When scheelite-type rubidium perrhenate is calculated with r²SCAN+rVV10, the density is 5.15 g/cm³, the energy above competing phases is -171 meV/atom and the cohesive energy is 5.43 eV/atom. In experiments on it, the density is 4.99 g/cm³ (H0_4).
When Al2Si2O7 in #14 is calculated with r²SCAN+rVV10, the density is 3.25 g/cm³, the energy above competing phases is 42 meV/atom and the cohesive energy is 6.52 eV/atom. In the lab, Al2Si2O7 (metakaolinite) shows a density of 2.6 g/cm³ (298 K).
We ran DFT (PBEsol) on MgHf4N5 in #87 and found that its mean surface energy of the equilibrium shape is 1.68 J/m², its flatness of the equilibrium shape is 1, its elongation of the equilibrium shape is 1.01, its sphericity of the equilibrium shape is 0.81 and its formation energy of a 5 nm particle is -1.604 eV per atom.
We ran rev-vdW-DF2 on 1T-PtS2 in P-3m1 and found that its energy of formation is -0.4 eV per atom. As measured, it has a formation enthalpy of -26.7 kcal/mol (CdI2 type, 298 K).
We ran r²SCAN+U+rVV10 on AlVO3 in #148 and found that its density is 4.51 g/cm³ and its energy above competing phases is 24 meV/atom.
When Th2CN in R-3m is calculated with r2SCAN meta-GGA, the density is 11.05 g/cm³, the cohesive energy is 7.17 eV/atom and the states at Fermi level is 0.314 per eV per atom.
When hexagonal niobium diboride is calculated with r2SCAN meta-GGA, the volume is 9 Å³ per atom.
We ran DD-r²SCANH with spin-orbit coupling on MgCd2Se3 in Cmc21 and found that its excess of the least direct gap over the band gap by DD-r2SCANH is 0.00 eV.
We ran r2SCAN meta-GGA on the (110) surface plane of HfAu in #129 and found that its surface energy is 1.6 J/m².
When cubic zirconium molybdate in #198 is calculated with HSE06 hybrid DFT, the theoretical least direct gap is 4.92 eV.
We ran r²SCAN+rVV10 on AgZn2Al in #166 and found that its energy of formation is 0.0 eV per atom.
We ran r2SCAN meta-GGA on Zr2Ga in #140 and found that its adsorption energy of F by r2SCAN is -2.623 eV.
We ran r²SCAN+U on braunite Mn7SiO12 and found that its volume is 11 Å³ per atom. As measured, Mn7SiO12 (I41/acd) has a volume of 10.38 Å³/atom (diffraction).
When Lu4MnS7 in #8 is calculated with r2SCAN meta-GGA, the net moment is 0.0 μB per atom.
When the (100) surface of LuRuB2 in Pnma is calculated with r2SCAN meta-GGA, the work function is 2.9 eV.
We ran r2SCAN meta-GGA on ZrGa3 in #139 and found that its shear modulus is 81 GPa and its Young's modulus is 195 GPa.
When K2Bi8Se13 in #12 is calculated with r2SCAN meta-GGA, the bulk modulus is 29 GPa.
We ran r2SCAN meta-GGA on Pd2Se3 in #59 and found that its elongation of the equilibrium shape is 1.45 and its share of the equilibrium shape on its main form of face is 90 %.
When Zr15ReO32 in #1 is calculated with r2SCAN meta-GGA, the energy of formation is -3.6 eV per atom.
We ran DFT-LDA on Heusler Ni2ZrGa in Fm-3m and found that its net moment is 0.0 μB per atom.
When the (001) surface plane of MgCoNi in #38 (slab: large) is calculated with learned potential, on a structure that it relaxed and DFT didn't, the adsorption energy of O by a learned potential, on a structure that it relaxed and DFT didn't is -1.15 eV, the adsorption energy of OH by a learned potential, on a structure that it relaxed and DFT didn't is -1.72 eV and the adsorption energy of O less that of OH by a learned potential, on a structure that it relaxed and DFT didn't is 0.57 eV.
When Hf2Zr2O in P4/mmm is calculated with r2SCAN meta-GGA, the energy of formation is -1.2 eV per atom.
When wurtzite aluminum nitride in #186 is calculated with HSE06 hybrid DFT, the theoretical band gap is 5.7 eV. In the lab, it shows a band gap of 6.2 eV (wurtzite, 298 K).
We ran a fit to the RPA's screening (on r²SCAN's bands) on InSbS4 in #82 and found that its inverse range of the screening is 1.20 Å⁻¹.
We ran r2SCAN meta-GGA on the (010) surface plane of columbite-type zinc metavanadate and found that its surface energy is 0.5 J/m².
We ran HSE06 hybrid DFT on LiTlTi4(PO4)6 in #148 and found that its net moment is 0.0 μB per atom.
When the (10-14) surface plane of La2NF in #166 (slab: large) is calculated with RPBE, the adsorption energy of F by RPBE is -2.76 eV.
When the (110) surface plane of K2Pt2Sn in #15 is calculated with r²SCAN+rVV10, the work function is 2.2 eV.
When SrCa4O5 in #12 is calculated with r2SCAN meta-GGA, the shear modulus is 75 GPa and the Young's modulus is 184 GPa.
When Sc4HgS2 in #63 is calculated with r2SCAN meta-GGA, the shear modulus is 46 GPa and the Young's modulus is 118 GPa.
When HgCd7Te8 in #216 is calculated with HSE06 hybrid DFT, the theoretical band gap with spin-orbit coupling is 0.98 eV.
We ran r2SCAN meta-GGA on MnPtAl in P63/mmc and found that its bulk modulus is 154 GPa.